Calculated properties

crystal & space group & system & method & theoretical minimum direct band gap [eV] & measured \\
\hline
C40H60N2O6 & P-1, triclinic & at a pressure of 4 GPa & non-SCC DFTB+LJ (tight binding) & 1.348 & C40H60N2O6 (P-1): optical gap = 1.91 eV (film, optical absorption) \\